{"formula": "VWS2Te2", "sg": "P-6m2", "case": "ferromagnetic configuration", "xc": "r²SCAN", "magnetization M [μ_B/atom]": 0.19}
{"formula": "Ni4CaSrF12", "sg": "C2/m", "case": "(001) in-plane biaxial strain of +2%", "xc": "HSE", "magnetization M [μ_B/atom]": 0.44}
{"formula": "Ni9CrSc2", "sg": "P4/mmm", "xc": "AM05", "magnetization M [μ_B/atom]": 0.07}
{"formula": "USSe", "sg": "Pnma", "case": "ε = +1.5% along [100], all other strain components zero", "xc": "MVS", "remark": "doubtful: the cells may be in different spin or electronic states, so their differences needn't come from the stated change", "magnetization M [μ_B/atom]": 0.67, "expt.": "unstrained USSe (Pnma): saturation moment per atom 0.3633 μB (2 K, SQUID magnetometry)"}
{"formula": "dysprosium pyrosilicate", "sg": "C2/m", "xc": "HSE12", "magnetization M [μ_B/atom]": 0.91}
{"formula": "Co3IrY2", "sg": "R-3m", "xc": "LDA", "magnetization M [μ_B/atom]": 0.53}
{"formula": "rubidium trichloromanganate", "sg": "P4/mbm", "case": "++− spin pattern", "xc": "LDA+U", "magnetization M [μ_B/atom]": 0.33}
{"formula": "FeCo3Si2", "sg": "C2/m", "case": "C2/m order with 47% unlike pairs", "xc": "HSE", "magnetization M [μ_B/atom]": 1.17}
{"formula": "FeYB", "sg": "P4/nmm", "case": "pressure: 8 GPa", "xc": "LDA", "magnetization M [μ_B/atom]": 0.00}
{"formula": "C14H16Cu2N8S4", "sg": "P-1", "case": "pressure: 1 GPa", "xc": "PBEsol+SOC", "magnetization M [μ_B/atom]": 0.05}
{"formula": "CrRbTeO6", "sg": "P312", "case": "pressure: 10 GPa", "xc": "LDA", "magnetization M [μ_B/atom]": 0.11}
{"formula": "monoclinic sodium nickel dioxide", "case": "(001) in-plane biaxial strain of +1.5%", "xc": "LDA+U", "magnetization M [μ_B/atom]": 0.25}
{"formula": "Pd2Ir2Co", "sg": "I4/mmm", "xc": "r²SCAN", "remark": "doubtful: two programs disagree under PBEsol", "magnetization M [μ_B/atom]": 0.76}
{"formula": "Au2Ag4Pd3Mn2", "sg": "C2/m", "case": "ferromagnetic configuration", "xc": "HSE", "magnetization M [μ_B/atom]": 0.86}
{"formula": "Al3Mn", "sg": "P42/mnm", "case": "(001) in-plane biaxial strain of +1.6%", "xc": "GGA-PBEsol", "magnetization M [μ_B/atom]": 0.25}
{"formula": "HfCo2NiO6", "sg": "R3", "case": "(0001) in-plane biaxial strain of +1.6%", "xc": "PBEsol+U", "remark": "doubtful: the run may have ended in a false, metastable or unconverged electronic or spin state", "magnetization M [μ_B/atom]": 0.38}